DFT results

1. L12 Rh$_{3}$Zr(111) surface: r2SCAN meta-GGA surface energy per unit area 2.26 J/m2
2. cubic Laves phase Ir$_{2}$Sr: r2SCAN meta-GGA bulk modulus 160 GPa [experiment: bulk modulus 148.7 GPa (cubic Laves phase C15 (MgCu2 type))]